First-principles data

| Formula | Space group | System | Theory | Remark | Result | experiment |
|---|---|---|---|---|---|---|
| WMoP2I2 | Pmc2_1, no. 26 | at p = 1 GPa | r²SCAN+D3(BJ) | - | unit-cell edge length a 3.419 Å; b-axis lattice constant 12.48 Å; c 6.161 Å; crystallographic density D_x 7.525 g/cm^3; average nearest-neighbour interatomic distance 2.520 Å; shortest W–X distance (X in the first shell) 2.417 Å | - |
| Co2Pt3Ni | C2/m, no. 12 | under biaxial strain of -1.5% in the (001) plane | DFT (PBEsol) | - | unit-cell edge length a 13.50 Å; b-axis lattice constant 2.627 Å; c 4.544 Å; crystallographic density D_x 16.41 g/cm^3; average nearest-neighbour interatomic distance 2.564 Å; shortest Co–X distance (X in the first shell) 2.556 Å | - |
| Li2CoFeF7 | Imma, no. 74 | - | PBE+U | - | unit-cell edge length a 7.385 Å; b-axis lattice constant 10.41 Å; c 7.013 Å | - |
| MoFeSn | P6_3/mmc, no. 194 | under biaxial strain of -3% in the (0001) plane | DFT (PBEsol) | - | unit-cell edge length a 4.329 Å; c 5.444 Å; crystallographic density D_x 10.17 g/cm^3; average nearest-neighbour interatomic distance 2.574 Å; shortest Mo–X distance (X in the first shell) 2.722 Å; longest Mo bond length in the first coordination shell 2.846 Å | - |
| TiNbCSi | R3m, no. 160 | at p = 10 GPa | DFT (PBE) | - | unit-cell edge length a 3.027 Å; c 19.63 Å; crystallographic density D_x 5.787 g/cm^3; average nearest-neighbour interatomic distance 2.252 Å; shortest Nb–X distance (X in the first shell) 2.166 Å; longest Nb bond length in the first coordination shell 2.166 Å | - |
| Mg3Cd4SeTe6 | Cm | - | DFT (PBEsol) | - | unit-cell edge length a 14.98 Å; b-axis lattice constant 4.530 Å; c 13.54 Å; crystallographic density D_x 4.966 g/cm^3; average nearest-neighbour interatomic distance 2.735 Å; lattice parameter β (conventional cell) 95.69 degrees | - |
| Ag12Sn3Sb | Pmm2, no. 25 | uniaxial strain ε = +1.6% along [001] | r2SCAN meta-GGA | - | unit-cell edge length a 4.787 Å; b-axis lattice constant 6.013 Å; c 10.59 Å; crystallographic density D_x 9.651 g/cm^3; average nearest-neighbour interatomic distance 2.951 Å; shortest Sn–X distance (X in the first shell) 2.954 Å | - |
| ReSTe | P-6m2 | - | PBE+D3(BJ) | - | unit-cell edge length a 3.311 Å; c 12.73 Å; crystallographic density D_x 9.501 g/cm^3; average nearest-neighbour interatomic distance 2.555 Å | - |
| SrLaGaO4 | I4mm | +2% uniaxial strain along [110] | DFT (PBEsol) | - | unit-cell edge length a 3.874 Å; c 12.40 Å; crystallographic density D_x 6.433 g/cm^3; average nearest-neighbour interatomic distance 2.102 Å; shortest Sr–X distance (X in the first shell) 2.398 Å; longest Sr bond length in the first coordination shell 2.792 Å | unstrained SrLaGaO4 (K2NiF4 type, I4/mmm): density 6.388 g/cm³ |
| Li2ZrWO6 | R3, no. 146 | - | DFT (PBEsol) | - | unit-cell edge length a 5.158 Å; c 13.85 Å; crystallographic density D_x 6.010 g/cm^3; average nearest-neighbour interatomic distance 1.946 Å | - |
| Janus PtSSe | - | under biaxial strain of +0.8% in the (0001) plane | PBE+D3(BJ) | - | unit-cell edge length a 3.707 Å; c 4.649 Å; crystallographic density D_x 9.188 g/cm^3; average nearest-neighbour interatomic distance 2.457 Å; shortest Pt–X distance (X in the first shell) 2.435 Å; longest Pt bond length in the first coordination shell 2.501 Å | - |
| W2Mo2S7Se | P3m1, no. 156 | at p = 0.5 GPa | r²SCAN+D3(BJ) | - | unit-cell edge length a 3.181 Å; c 24.69 Å; crystallographic density D_x 6.624 g/cm^3; average nearest-neighbour interatomic distance 2.412 Å; shortest S–X distance (X in the first shell) 2.400 Å; longest S bond length in the first coordination shell 2.407 Å | - |
| NbTi3Si3Ge | Pm, no. 6 | uniaxial strain ε = -1% along [100] | DFT (PBEsol) | - | unit-cell edge length a 4.363 Å; b-axis lattice constant 3.586 Å; c 7.558 Å; crystallographic density D_x 5.527 g/cm^3; average nearest-neighbour interatomic distance 2.584 Å; shortest Ti–X distance (X in the first shell) 2.527 Å | - |
| Er2Fe2CoCu | Amm2 | - | DFT (PBE) | - | unit-cell edge length a 8.197 Å; b-axis lattice constant 5.079 Å; c 9.065 Å | - |
| YSc2InN4 | P4mm, no. 99 | at p = 7.5 GPa | DFT (PBE) | - | unit-cell edge length a 3.261 Å; c 9.244 Å; crystallographic density D_x 5.908 g/cm^3; average nearest-neighbour interatomic distance 2.220 Å; shortest Y–X distance (X in the first shell) 2.311 Å; longest Y bond length in the first coordination shell 2.407 Å | - |
| PbSi4C5 | R3m, no. 160 | - | DFT (PBE) | - | unit-cell edge length a 3.219 Å; c 39.97 Å; crystallographic density D_x 5.272 g/cm^3; average nearest-neighbour interatomic distance 1.913 Å; shortest Si–X distance (X in the first shell) 1.836 Å; longest Si bond length in the first coordination shell 1.958 Å | - |
| Hf2WMo3N6 | P3m1 | - | r2SCAN meta-GGA | - | unit-cell edge length a 2.913 Å; c 17.27 Å; crystallographic density D_x 11.94 g/cm^3; average nearest-neighbour interatomic distance 2.201 Å; shortest W–X distance (X in the first shell) 2.190 Å; longest W bond length in the first coordination shell 2.200 Å | - |
| monoclinic cobalt diantimonide | P2_1/c, no. 14 | uniaxial strain ε = +0.5% along [100] | DFT (PBE) | - | unit-cell edge length a 6.563 Å; b-axis lattice constant 6.406 Å; c 6.571 Å; crystallographic density D_x 8.184 g/cm^3; average nearest-neighbour interatomic distance 2.539 Å; shortest Co–X distance (X in the first shell) 2.515 Å | CoSb2 (P21/c): a = 6.508, b = 6.388, c = 6.543 Å (powder, on the paper's own axes); unstrained CoSb2 (P21/c): density 8.34 g/cm³ (300 K) |
| Mg3ZnO4 | Cmmm, no. 65 | uniaxial strain ε = -1.6% along [010] | DFT (PBE) | - | unit-cell edge length a 6.068 Å; b-axis lattice constant 8.402 Å; c 3.038 Å; crystallographic density D_x 4.338 g/cm^3; average nearest-neighbour interatomic distance 2.096 Å; shortest Zn–X distance (X in the first shell) 2.118 Å | - |
| Sm4FeNi2Si8 | Pmm2, no. 25 | - | DFT (PBE) | - | unit-cell edge length a 4.024 Å; b-axis lattice constant 4.122 Å; c 16.11 Å | - |
| CsAu3PCl | P3m1, no. 156 | - | DFT (PBE) | - | unit-cell edge length a 6.058 Å; c 6.201 Å; crystallographic density D_x 6.659 g/cm^3; average nearest-neighbour interatomic distance 2.592 Å | - |
| Zr2TiN3 | P2_1/m, no. 11 | - | DFT (PBEsol) | - | unit-cell edge length a 5.446 Å; b-axis lattice constant 3.149 Å; c 7.696 Å; crystallographic density D_x 6.852 g/cm^3; average nearest-neighbour interatomic distance 2.181 Å; lattice parameter β (conventional cell) 90.05 degrees | - |
| CdMn3Te4 | P-3m1, no. 164 | uniaxial strain ε = +3% along [11-20] | DFT (PBE) | not the ground state | unit-cell edge length a 4.241 Å; c 12.56 Å; crystallographic density D_x 6.559 g/cm^3; average nearest-neighbour interatomic distance 2.869 Å; shortest Mn–X distance (X in the first shell) 2.829 Å; longest Mn bond length in the first coordination shell 2.936 Å | - |
| Hf3Zr2O10 | R-3m, no. 166 | - | DFT (PBEsol) | - | unit-cell edge length a 3.563 Å; c 43.64 Å; crystallographic density D_x 9.115 g/cm^3; average nearest-neighbour interatomic distance 2.173 Å; shortest O–X distance (X in the first shell) 2.163 Å; longest O bond length in the first coordination shell 2.202 Å | - |
| CaCdCr4O8 | Pmmn, no. 59 | - | PBE+U | - | unit-cell edge length a 5.985 Å; b-axis lattice constant 11.11 Å; c 5.135 Å | - |
| CdZnS2 | P-4m2, no. 115 | under biaxial strain of -1% in the (110) plane | DFT (PBE) | - | unit-cell edge length a 4.006 Å; c 5.689 Å; crystallographic density D_x 4.402 g/cm^3; average nearest-neighbour interatomic distance 2.417 Å; shortest Zn–X distance (X in the first shell) 2.375 Å; longest Zn bond length in the first coordination shell 2.375 Å | - |
| GeBi2S2Te2 | Imm2, no. 44 | at p = 6 GPa | DFT (PBE) | - | unit-cell edge length a 5.609 Å; b-axis lattice constant 5.936 Å; c 11.34 Å; crystallographic density D_x 7.123 g/cm^3; average nearest-neighbour interatomic distance 2.669 Å; shortest S–X distance (X in the first shell) 2.322 Å | - |
| GaAl3P3As | Cm, no. 8 | under biaxial strain of +2% in the (001) plane | DFT (PBEsol) | - | unit-cell edge length a 13.19 Å; b-axis lattice constant 3.978 Å; c 6.668 Å; crystallographic density D_x 3.080 g/cm^3; average nearest-neighbour interatomic distance 2.390 Å; shortest Al–X distance (X in the first shell) 2.367 Å | - |
| TiVSiGe | Pm, no. 6 | under biaxial strain of +0.8% in the (010) plane | DFT (PBEsol) | - | unit-cell edge length a 2.823 Å; b-axis lattice constant 3.635 Å; c 5.692 Å; crystallographic density D_x 5.821 g/cm^3; average nearest-neighbour interatomic distance 2.506 Å; shortest Ge–X distance (X in the first shell) 2.542 Å | - |
| Ge3Si | P3m1, no. 156 | - | DFT (PBEsol) | - | unit-cell edge length a 3.960 Å; c 6.527 Å; crystallographic density D_x 4.609 g/cm^3; average nearest-neighbour interatomic distance 2.423 Å; shortest Si–X distance (X in the first shell) 2.417 Å; longest Si bond length in the first coordination shell 2.418 Å | - |
| KLaTi2O6 | P4/mmm, no. 123 | under biaxial strain of +2.4% in the (001) plane | DFT (PBEsol) | - | unit-cell edge length a 3.980 Å; c 7.688 Å; crystallographic density D_x 5.042 g/cm^3; average nearest-neighbour interatomic distance 2.110 Å; shortest K–X distance (X in the first shell) 2.814 Å; longest K bond length in the first coordination shell 2.892 Å | - |
| SnMoSe4 | - | sheet, uniaxial strain ε_yy = +2.4%, y in-plane and ⊥ shortest lattice vector | DFT (PBE) | - | unit-cell edge length a 3.412 Å; b-axis lattice constant 6.849 Å; average nearest-neighbour interatomic distance 2.597 Å; thickness d from the bottommost to the topmost atom 3.359 Å; shortest Se–X distance (X in the first shell) 2.529 Å; longest Se bond length in the first coordination shell 2.885 Å | - |